{"formula": "TiSiC2", "sg": "#115", "case": "external pressure of 15 GPa", "xc": "DFT-r2SCAN", "lowest optical phonon frequency at Γ (imaginary shown as negative) [1/cm]": 269.0, "lattice thermal conductivity (κxx + κyy + κzz)/3 at room temperature [W m⁻¹ K⁻¹]": 96.43, "lattice contribution to the thermal conductivity normal to the c axis at room temperature [W m⁻¹ K⁻¹]": 119.1, "c-axis lattice thermal conductivity at room temperature [W m⁻¹ K⁻¹]": 51.09, "direction-averaged lattice contribution to the thermal conductivity at room temperature with every element isotopically pure [W m⁻¹ K⁻¹]": 105.3}
{"formula": "HfCrSi2C4", "sg": "#156", "xc": "SevenNet-0 (machine-learned potential)", "remark": "doubtful: the cell is unstable against strain in DFT", "C44 [GPa]": 48.67, "Hill-averaged Poisson ratio": 0.355, "polycrystalline P-wave velocity [km s⁻¹]": 6.898, "vt (polycrystal) [km s⁻¹]": 3.272, "θD from the mean sound velocity [K]": 484.6}
{"formula": "rhombohedral Sb2Te3", "case": "+1.6% [1-100] uniaxial strain", "xc": "r²SCAN0+SOC", "calculated VBM–CBM gap [eV]": 0.49, "lab value": "unstrained Sb2Te3 (R-3m): band gap = 0.28 eV"}
{"formula": "LaPdGa2Si", "sg": "#44", "xc": "PET-OMat-S (machine-learned potential)", "Hill shear modulus [GPa]": 25.20, "VRH-averaged elastic modulus E [GPa]": 69.20, "Hill-averaged Poisson ratio": 0.373, "polycrystalline P-wave velocity [km s⁻¹]": 4.189, "vt (polycrystal) [km s⁻¹]": 1.883, "θD from the mean sound velocity [K]": 235.8}
{"formula": "InGa5P5Sb", "sg": "#156", "case": "+2.4% biaxial strain parallel to (0001), zero out-of-plane strain", "xc": "DFT-HSE06", "calculated lowest direct bandgap [eV]": 0.375, "strain energy [meV/atom]": 14.34, "mean in-plane normal stress in the tension-positive convention [GPa]": 4.019}
{"formula": "NaLaTe2", "sg": "#164", "xc": "AM05", "enthalpy of formation [eV per atom]": -1.35}
{"formula": "ZrZnSn", "sg": "#194", "xc": "DFT-r2SCAN", "ρ_calc [g/cm^3]": 7.762, "mean NN distance [Å]": 2.796, "a [Å]": 4.578, "c-axis length [Å]": 6.489, "average distance from the Zn site to its 7 nearest neighbors [Å]": 2.905}
{"formula": "RbICl2", "sg": "#194", "xc": "PET-OMAD-S+D3(BJ) (machine-learned potential)", "lowest optical phonon frequency at Γ (imaginary shown as negative) [1/cm]": -36.79}
{"formula": "FrAsN2", "sg": "#227", "xc": "DFT-PBEsol", "bulk elastic modulus [GPa]": 106}
{"formula": "ordered LiSn0.5Ge0.5S2", "sg": "#121", "xc": "DFT-PBEsol", "enthalpy of formation [eV per atom]": -0.80}
{"formula": "CaSc2Se4", "sg": "#97", "xc": "optB88-vdW", "enthalpy of formation [eV per atom]": -1.70}
{"formula": "ordered Cd0.4Zn0.6S", "sg": "#160", "xc": "DFT-HSE06", "calculated VBM–CBM gap [eV]": 2.46}